Computed values

* Zr₂MoTiSe₈, freestanding sheet: DFT (PBEsol) magnetic moment 0.07 μB/atom
* monoclinic YLuF₆ [P2/m, No. 10]: DFT (PBEsol) (remark: without LO-TO splitting) highest zone-center phonon 460 cm-1
* cubic strontium titanate [Pm-3m, No. 221]: PW91 electron effective mass 0.54 m_e [experiment: electron mass 1.5 mₑ (a cyclotron mass, at a low temperature, by quantum oscillations, on electron-doped single crystals)]
* MoSn3S8 [R-3m]: DFT (PBE) (remark: not the ground state) density 4.053 g/cm³, mean distance to the nearest neighbour 2.520 Å, lattice constant a 7.511 Å, lattice constant c 17.83 Å, mean distance from the Mo site to its 6 nearest neighbours 2.454 Å
* orthorhombic Li₂AgSb [Cmcm, No. 63], +0.8% biaxial strain in the (001) plane: DFT (PBE) lowest optical phonon at the zone centre (negative if imaginary) 26.35 cm⁻¹
* orthorhombic Cd₃PbTe₄ [Amm2, No. 38]: AM05 lowest optical phonon at the zone centre (negative if imaginary) 10.92 cm⁻¹
* SnZnSSe [P-6m2]: rev-vdW-DF2 (remark: doubtful) electron effective mass 0.74 m_e
* tetragonal ordered Sr₀.₅Ca₀.₅RuO₃ [I-42m, No. 121]: SevenNet-l3i5 (machine-learned potential) volume 12.2 Å³/atom
* monoclinic TaTiPd₂Si₄ [Pm, No. 6], at 5 GPa: DFT (PBEsol) density of states within about 0.2 eV of the Fermi level 0.393 states/eV per atom
* orthorhombic CoCu₂Al [Immm, No. 71], +1.5% biaxial strain in the (001) plane, other dimensions held: EAM (force field) energy relative to the unstrained cell 4.475 meV/atom, mean in-plane stress, positive in tension 3.641 GPa
* tetragonal ordered YGa₀.₅In₀.₅N₂ [I-4m2, No. 119], on the lattice of Y2ScInN4: AM05 electron effective mass 0.14 m_e
* KLiAu2S2 [Amm2], +1.6% biaxial strain in the (001) plane, other dimensions held: PET-MAD-S 1.6+D3(BJ) (machine-learned potential) energy relative to the unstrained cell 1.829 meV/atom, mean in-plane stress, positive in tension 0.735 GPa
* trigonal ordered In₀.₅Ga₀.₅P₀.₅As₀.₅ [P3m1, No. 156], +2.4% biaxial strain in the (0001) plane: DFT (PBEsol) lattice constant a 4.154 Å, lattice constant c 6.669 Å, density 4.840 g/cm³, mean distance to the nearest neighbour 2.490 Å, shortest distance from As to its first shell of neighbours 2.457 Å, longest distance from As to its first shell of neighbours 2.590 Å
* tetragonal dicopper antimonide [P4/nmm, No. 129], -1% uniaxial strain along [110]: AM05 volume 15.7 Å³/atom [experiment: unstrained Cu2Sb (P4/nmm): volume 16.28 Å³/atom (diffraction)]
* trigonal LaGdO₂S [P3m1, No. 156], -3% uniaxial strain along [11-20]: DFT (PBE) mean transverse strain 0.958 %
* monoclinic ordered ScIn₀.₅Ga₀.₅O₃ [Cm, No. 8], +0.75% uniaxial strain along [010]: DFT (PBE) electron effective mass 0.45 m_e
* cubic zinc oxide [F-43m, No. 216], +3.6% shear strain between [001] and [110]: GW (G0W0@PBE) computed band gap 1.76 eV [experiment: unstrained ZnO (zinc blende, F-43m): band gap 3.27 eV]
* trigonal HfSnSSe₃ [P3m1, No. 156]: PBE+D3(BJ) (remark: doubtful: the gap is so narrow that the bands may be inverted) electron effective mass 0.37 m_e
* tetragonal HfVN₂ [P4/mmm, No. 123]: DFT (r2SCAN) (remark: doubtful) magnetic moment 0.54 μB/atom
* cadmium bromide, freestanding sheet: DFT (PBE) (remark: without LO-TO splitting) highest zone-center phonon 170 cm-1
* monoclinic ordered Al₀.₅Ga₀.₅P₀.₅As₀.₂₅Sb₀.₂₅ [Cm, No. 8], -0.5% biaxial strain in the (100) plane: GFN1-xTB (tight binding) energy relative to the unstrained cell 0.512 meV/atom, mean in-plane stress, positive in tension -0.717 GPa
* hexagonal ordered In₀.₅Ga₀.₅S [P-6m2, No. 187]: PBE+D3(BJ) volume 23.9 Å³/atom
* tetragonal hafnium silicate [I-4m2, No. 119]: DFT (PBE) static dielectric constant 27.9 [experiment: HfSiO4 (I41/amd): static permittivity 9.71 (powder, LCR meter at 1 MHz)]
* rock-salt CdS [Fm-3m]: DFT (PBE) density 5.766 g/cm³, mean distance to the nearest neighbour 2.750 Å, lattice constant a 5.501 Å, mean distance from the Cd site to its 6 nearest neighbours 2.750 Å [experiment: a = 5.464 Å (powder); CdS (P63mc): density 4.8 g/cm³ (Ag-activated scintillator)]
* BeS [P63/mmc]: DFT (PBEsol) (remark: without LO-TO splitting) highest zone-center phonon 597 cm-1
* trigonal CrTiWN₃ [P-3m1, No. 164]: PET-OMat-S (machine-learned potential) (remark: without LO-TO splitting) highest zone-center phonon 575 cm-1
* orthorhombic TiNi₃Al₈ [C222, No. 21]: PET-OMat-S (machine-learned potential) formation energy -0.26 eV/atom
* stishovite (silica), -1.5% uniaxial strain along [100]: GW (G0W0@PBE) computed band gap 8.00 eV [experiment: unstrained SiO2 (P42/mnm): optical gap 8.75 eV (single crystal, 290 K, optical absorption threshold)]
* alpha-quartz germanium dioxide [P3₂21, No. 154]: MACE-MPA-0 (machine-learned potential) volume 14.4 Å³/atom [experiment: volume 13.53 Å³/atom (diffraction)]
* h-boron nitride: rev-vdW-DF2 (remark: without LO-TO splitting) highest zone-center phonon 1346 cm-1 [experiment: highest zone-centre phonon 1366 cm⁻¹ (hexagonal, AA' stacking, Raman spectroscopy)]
* monoclinic ordered GaSe₀.₆₂₅S₀.₃₇₅ [Pm, No. 6]: PBE+D3(BJ) volume 23.5 Å³/atom
* monoclinic CdAl₂Se₂Te₂ [C2, No. 5], +1.5% biaxial strain in the (001) plane: SevenNet-0 (machine-learned potential) energy relative to the unstrained cell 2.314 meV/atom, mean in-plane stress, positive in tension 0.808 GPa